| formula | symmetry | case | measured | method | remark | highest phonon wavenumber at q = 0 (without LO–TO splitting) [cm^-1] |
|---|---|---|---|---|---|---|
| GaIn4ScN6 | C2/m | - | - | PBEsol | without LO-TO splitting | 593 |
| WS2 | - | 2D sheet, -1% in-plane biaxial strain | - | PBE | without LO-TO splitting | 431 |
| Al3Ni2 | P-3m1 | in the unit cell of Pt2Al3 | - | EAM (force field) | without LO-TO splitting | 309 |
| SnTiSr2O6 | I4/m | - | - | r2SCAN+rVV10 | without LO-TO splitting | 815 |
| HfGe2SiO8 | P3m1 | - | - | PBEsol | without LO-TO splitting | 1130 |
| LiBiCl4 | C2/m | - | - | PBE+D3(BJ) | without LO-TO splitting | 267 |
| ordered Hf0.5Zr0.5Se2 | I-4m2 | - | - | PBE | without LO-TO splitting | 199 |
| rock-salt BaTe | Fm-3m | -1.5% uniaxial strain along [111] | - | PBEsol | without LO-TO splitting | 97 |
| MgSiN2 | R3m | (0001) biaxial strain, ε = +3% | unstrained MgSiN2 (wurtzite-derived orthorhombic, Pna21): highest zone-centre phonon = 1026 cm⁻¹ (powder, Raman) | PBE | without LO-TO splitting | 1002 |
| ordered Cd0.5Zn0.5Se | P3m1 | at a pressure of 6 GPa | - | PET-MAD-S 1.6 (machine-learned potential) | without LO-TO splitting | 242 |
| Al2GaIn3N6 | P3m1 | - | - | PET-OMAD-S (machine-learned potential) | without LO-TO splitting | 771 |
| AsI3 | - | 2D sheet | - | PW91 | without LO-TO splitting | 214 |
| FeMoB2 | I41md | - | - | SevenNet-0 (machine-learned potential) | without LO-TO splitting | 599 |
| In2GaAlO6 | P-6m2 | -1% biaxial strain in the (0001) plane | - | MACE-MPA-0 (machine-learned potential) | without LO-TO splitting | 680 |
| InB2PAs2 | P3m1 | - | - | MACE-MPA-0 (machine-learned potential) | without LO-TO splitting | 580 |
| Ga5AlAs5Bi | P3m1 | - | - | GFN1-xTB (tight binding) | without LO-TO splitting | 309 |